BaHg(SeO3)2 [R-3] | r2SCAN | ΔHf -1.3 eV atom⁻¹
C13H7F4N [P21, No. 4] | r2SCAN+rVV10 | ΔHf -0.3 eV atom⁻¹
Sc3MgAg2 [P4/mmm] | r2SCAN | ΔHf -0.2 eV atom⁻¹
PdZnAl [I4mm] | r2SCAN | ΔHf -0.6 eV atom⁻¹
CsDyS2O8 [P-3, No. 147] | r2SCAN | ΔHf -2.3 eV atom⁻¹
UPd2K2S4 [C2/m, No. 12] | r2SCAN | ΔHf -1.2 eV atom⁻¹
AuCr4Se8 [F-43m] | r2SCAN | ΔHf -0.6 eV atom⁻¹
Be2Na2Si3O9 [Pnma, No. 62] | r2SCAN | ΔHf -2.9 eV atom⁻¹
MoTe2 [C2/m] | r2SCAN+rVV10 | ΔHf -0.3 eV atom⁻¹; vs expt.: MoTe2 (P21/m): formation enthalpy -84 kJ/mol, or -0.2902 eV/atom (powder, 298.15 K, quoted from O'Hare and Hope)
K2ZrI6O18 [R-3, No. 148] | r2SCAN | ΔHf -1.0 eV atom⁻¹
ZnCu2O3 [Pmmn, No. 59] | r2SCAN | ΔHf -1.0 eV atom⁻¹
VSi2O6 [Pbca] | r2SCAN+U | ΔHf -2.8 eV atom⁻¹
Ag2Br3Cl6 [C2/c, No. 15] | r2SCAN+rVV10 | ΔHf -0.3 eV atom⁻¹
Fe2Mn2Cr2GeSi [P-4m2, No. 115] | r2SCAN | ΔHf -0.1 eV atom⁻¹
La3Zn4Si2 [C2/m] | r2SCAN | ΔHf -0.6 eV atom⁻¹
C18H11F [P21, No. 4] | r2SCAN+rVV10 | ΔHf 0.1 eV atom⁻¹
HgLuFrS3 [Cmcm, No. 63] | r2SCAN+rVV10 | ΔHf -1.5 eV atom⁻¹
TaMg2Na3O6 [C2/m, No. 12] | r2SCAN | ΔHf -2.7 eV atom⁻¹
CuRuYGe2 [I-4m2, No. 119] | r2SCAN | ΔHf -0.5 eV atom⁻¹
C24H16HgMn2N4S6Sb2 [P-1] | r2SCAN+rVV10 | ΔHf -0.1 eV atom⁻¹
CaAl2Ge2 [P-3m1] | r2SCAN | ΔHf -0.5 eV atom⁻¹
SnCrKSe4 [Pm, No. 6] | r2SCAN+rVV10 | ΔHf -0.9 eV atom⁻¹
SnMnCaO4 [Imma, No. 74] | r2SCAN+U | ΔHf -2.4 eV atom⁻¹
Ba2C [P4/mmm, No. 123] | r2SCAN | ΔHf 0.0 eV atom⁻¹